Computed values

Crystal, Symmetry, System, Method, Remark, Result, measured
monoclinic RbAgY₂F₈, P2/m, "SL with (m, n) = (1, 1)", DFT (LDA), -, enthalpy of formation -3.71 eV per atom, -
monoclinic HfZrCN, Pm, "SL with (m, n) = (2, 2)", PET-MAD-S 1.6 (machine-learned potential), -, bulk modulus B 210 GPa, -
A15 Ta₃Sb, -, -, PET-OMAD-S (machine-learned potential), -, atomic volume 18.0 A^3/atom, volume = 18.24 Å³/atom (diffraction)
rhombohedral Cd₂Zn₂TeSe₂S, R3m, "SL with (m, n) = (2, 2)", DFT (LDA), -, atomic volume 25.2 A^3/atom, -
GeSiO4, P21, -, RPBE, -, atomic volume 15.1 A^3/atom, -
Pb2Sn2TeSSe2, P4/mmm, 1 + 1 superlattice, DFT (LDA), -, theoretical band gap 0.00 eV, -
tetragonal RbLiSe, P4/nmm, -, DFT (r2SCAN), -, lattice constant a 4.602 Å; cell length c 7.521 Å; density 3.574 g/cm3; average nearest-neighbor distance 2.926 Å; mean Se–neighbor distance (4 nearest neighbors) 2.669 Å, -
InNaO, P4/mmm, -, TPSS, doubtful: it includes the strain energy of another functional's geometry, enthalpy of formation -0.92 eV per atom, -
monoclinic SnPbSTe, Pm, "SL with (m, n) = (1, 1)", DFT-PBE, -, density 6.196 g/cm3; average nearest-neighbor distance 2.850 Å; lattice constant a 4.689 Å; b-axis lattice constant 4.352 Å; cell length c 6.384 Å; conventional unit-cell parameter β 92.57 degrees, -
trigonal InGaPAs, P3m1, -, DFT-PBEsol, -, atomic volume 24.0 A^3/atom, -
orthorhombic In₂GaAlAs₂P₂, Pmm2, "SL with (m, n) = (2, 2)", DFT-PBE, -, mean P–neighbor distance (4 nearest neighbors) 2.500 Å, -
SnS2, -, "sheet, two layers, parallel, S over a deeper S", r2SCAN+D3(BJ), -, EA 5.15 eV, -